Computed values

- SiTe (C2, monoclinic), +1% strain along [100], no Poisson relaxation: LDA (remark: doubtful: the gap is so narrow that the bands may be crossed or inverted) theoretical minimum vertical band gap 0.292 eV
- GaIn₄N₄As (I-4m2, tetragonal): SCAN cell volume per atom 16.7 Å³ per atom
- SrMnSb2 (P4/nmm), +0.75% biaxial strain in the (001) plane: PBEsol total magnetic moment per atom 0.00 μ_B/atom
- CaAgSb (Pnma): ωB97X theoretical minimum vertical band gap 4.750 eV, median optical transition energy E_med 7.419 eV
- BaScGeF (P4/nmm): SevenNet-0 (machine-learned potential) G_VRH 20.28 GPa, polycrystalline Young's modulus (Hill) 54.33 GPa, C11 79.33 GPa, C12 47.89 GPa, C13 47.71 GPa, C33 66.11 GPa
- RaLi₂GeSe₄ (I-42m, tetragonal), -2.4% strain along [100], no Poisson relaxation: DD-r2SCANH theoretical energy gap 2.91 eV
- CuSO₄ (I-4, tetragonal): HSE06 (remark: doubtful: it includes the strain energy of another functional's geometry) E_f -1.27 eV atom⁻¹ [measured: CuSO4 (Pnma): formation enthalpy = -771.1 kJ/mol (powder, 298.15 K, calorimetry)]
- β-Be₃N₂, (0001)-plane biaxial strain: +3%, cell clamped out of plane: HSE06 theoretical energy gap 4.69 eV [measured: Be3N2 (Ia-3): band gap = 3.8 eV (film, ellipsometry)]